DFT results

[LDA] Al1 In3 N6 Sc2, slab model of the (010) surface, thickness t ≈ 10 Å (ordered-cell indices): ionisation energy = 4.29 eV
[PBE0@PBE] Cs2SnI6 (Fm-3m), (111) surface, 7.0 Å film: ionisation energy = 6.86 eV; vs observed: Cs2SnI6 (Fm-3m): ionisation energy = 5.94 eV (powder, 300 K, UPS)
[HSE06@PBE] KInTe2 (I4/mcm), (101) surface, 5.7 Å film: ionisation energy = 4.91 eV
[r2SCAN] Li2SnF6 (P-31m), (10-10) surface, 8.7 Å film: ionisation energy = 9.33 eV
[r2SCAN] Ga2 Se1 Te1 (P3m1, No. 156), freestanding sheet, 3-layer (remark: doubtful): ionisation energy = 5.43 eV
[r2SCAN] NaHFCl (R3m), (11-20) surface, 8.1 Å film: ionisation energy = 7.52 eV
[BLYP] Cd1 Li4 P2(112̄0) slab (R3̄m, No. 166), film thickness 8.7 Å: ionisation energy = 3.70 eV
[HSE06] Hf3 S4 Se2, neutral S vacancy (site 2 of 2) in a sheet, 27-atom supercell: ionisation energy = 4.78 eV
[LDA] MgCdZn2O4 (Amm2), (010) surface, 7.9 Å film: ionisation energy = 5.84 eV
[PBE+D3(BJ)] In4 S3 Te3 (Cm, No. 8), freestanding sheet, 1 layer thick (remark: doubtful): ionisation energy = 5.30 eV
[LDA] Li1 O2 Sb1 (P4mm, No. 99), freestanding sheet, 2-layer (remark: doubtful): ionisation energy = 4.77 eV
[WC] MoS2, sheet: ionisation energy = 6.03 eV
[PBE+D3(BJ)] Mo1 S3 Se1 W1 (Cm, No. 8), freestanding sheet, 3-layer (remark: doubtful): ionisation energy = 5.61 eV
[PBE] InGa2P2As (Imm2), (100) surface, 4.0 Å film: ionisation energy = 5.38 eV
[HSE06@PBE] Ta2O5 (Cmmm), (110) surface, 11.1 Å film: ionisation energy = 7.72 eV
[PBEsol] As4 Ga1 In4 P1(010) slab (Imm2, No. 44), film thickness 6.3 Å: ionisation energy = 4.85 eV
[PBE] As2 Se3, S-for-Se substitution (site 3 of 3) in a sheet, 1/18 substitution: ionisation energy = 5.21 eV
[PBEsol] InTe, sheet: ionisation energy = 5.31 eV
[LDA] rutile GeO₂(101) slab (P4₂/mnm, No. 136), film thickness 9.7 Å: ionisation energy = 7.49 eV
[PBE] WTeSe (Pm), sheet, 1 layer (remark: doubtful): ionisation energy = 4.58 eV
[WC] B1 CaTe(001) slab, film thickness 18.9 Å: ionisation energy = 4.50 eV
[PBE] Ge2 Si1 Sn1(112̄0) slab (P3m1, No. 156), film thickness: 8.3 Å, termination: H: ionisation energy = 4.69 eV
[vdW-DF-C09] La1 O4 Ta1(010) slab (P2/c, No. 13), film thickness 11.3 Å: ionisation energy = 6.71 eV
[revPBE+D3] Cd2 S4 Te1 Zn3(112̄0) slab (R3m, No. 160), film thickness 6.1 Å: ionisation energy = 5.36 eV
[PBEsol] B1 Be1 Li1 O3(010) slab (P1̄, No. 2), film thickness 11.9 Å: ionisation energy = 6.11 eV
[LAK] Ga1 In5 Se4 Te2, freestanding sheet: ionisation energy = 5.94 eV
[LDA] W2Mo2S5Se3, I substituting for Se (site 2 of 3) in a sheet, 11.1% I (remark: doubtful): ionisation energy = 4.16 eV
[PBE+D3] Ca1 F4 Hg1(100) slab (Cmmm, No. 65), film thickness 10.9 Å: ionisation energy = 7.62 eV
[rev-vdW-DF2] Br2 Nb1 S2 (P1̄, No. 2), freestanding sheet, 2-layer: ionisation energy = 5.70 eV
[r2SCAN] zinc-blende TiC(110) slab (F4̄3m, No. 216), film thickness 6.7 Å: ionisation energy = 3.85 eV
[r2SCAN+D4] Cd2 Mg1 O6 Zn3(101̄0) slab (P31m, No. 157), film thickness 5.1 Å: ionisation energy = 5.82 eV
[PBEsol] Al1 Ga1 S1 Se1, freestanding sheet (remark: doubtful): ionisation energy = 6.01 eV